Computed values

- hexagonal MoN (space group P6₃/mmc): rev-vdW-DF2 V/N 10.0 A^3/atom; vs measured: MoN (P63mc): volume 10.01 Å³/atom (diffraction)
- hexagonal NbTi₂MoS₈ (space group P-6m2): PBE+D3(BJ) V/N 18.0 A^3/atom
- orthorhombic NbPSe (space group Immm), +3% strain applied along the [010] axis: DFT-PBEsol V/N 17.3 A^3/atom; vs measured: unstrained NbPSe (Immm): volume 17.15 Å³/atom (diffraction)
- orthorhombic HfNb₃Si₄ (space group Pmmm), at 16 GPa: DFT-PBEsol V/N 14.5 A^3/atom